DFT results

cubic rubidium hexafluorogermanate (space group Fm-3m) by rSCAN -> V/N 16.8 Å³/atom; vs lab value: Rb2GeF6 (P63mc): volume 16.35 Å³/atom (diffraction)